{"compound": "rhombohedral Hf5SiN8", "space_group": "R-3m, No. 166", "method": "PET-OMat-S (machine-learned potential)", "volume [Å3/atom]": 12.5}
{"compound": "tetragonal ordered Cu3P0.5As0.5", "space_group": "P4/mmm, No. 123", "method": "PET-OMAD-S (machine-learned potential)", "volume [Å3/atom]": 12.1}
{"compound": "tetragonal Ru4Pt2NiAl7", "space_group": "P4mm, No. 99", "system": "-1.6% strain applied along the [110] axis", "method": "WC", "density of states within about 0.4 eV of the Fermi energy [states/eV per atom]": 0.448}
{"compound": "cubic YScAuGa", "space_group": "P-43m, No. 215", "system": "(001) in-plane biaxial strain of +1.6%, no out-of-plane cell relaxation", "method": "PBEsol", "energy relative to the unstrained structure [meV per atom]": 5.637, "average of the two in-plane principal stresses (tension taken as positive) [GPa]": 2.863}
{"compound": "MoTaS4", "system": "sheet, on the lattice of MoReS4", "method": "PBE", "average nearest-neighbour interatomic distance [Å]": 2.417, "out-of-plane distance between the outermost atoms [Å]": 3.192, "⟨dNN⟩ (Ta site, 6-fold coordination) [Å]": 2.440}
{"compound": "SiGe", "space_group": "Ama2", "system": "+1.5% shear strain between [001] and [010]", "method": "GFN1-xTB (tight binding)", "minimum optical phonon frequency ω_min at the Γ point (imaginary modes negative) [1/cm]": 58.99}
{"compound": "Y2ZnSe4", "space_group": "P3m1", "system": "at 1.5 GPa", "method": "HSE06", "theoretical band gap [eV]": 1.17}
{"compound": "monoclinic Ge2SiN4", "space_group": "P21/m, No. 11", "system": "biaxially strained by +1.5% in the (001) plane", "method": "PBEsol", "longest N bond length in the first coordination shell [Å]": 1.865, "strain component in the direction normal to (001) [%]": -1.152}
{"compound": "rhombohedral ordered CdSe0.5Te0.5", "space_group": "R3m, No. 160", "system": "lattice fixed to that of Hg2SeTe", "method": "Stillinger-Weber (force field)", "minimum optical phonon frequency ω_min at the Γ point (imaginary modes negative) [1/cm]": 62.53}
{"compound": "molybdenum ditelluride (MoTe2)", "system": "2D form", "method": "SevenNet-l3i5 (machine-learned potential)", "average in-plane Young's modulus of the sheet [N/m]": 42.21}
{"compound": "orthorhombic ZrPbSi2O8", "space_group": "Pmmm, No. 47", "method": "PBE", "longest Pb bond length in the first coordination shell [Å]": 2.137}
{"compound": "lacunar spinel Mo4GaSe8", "system": "biaxially strained by -0.8% in the (001) plane", "method": "PET-OMat-S (machine-learned potential)", "volume [Å3/atom]": 20.7, "measured": "unstrained Mo4GaSe8 (F-43m): volume 20.20 Å³/atom (65 K, diffraction)"}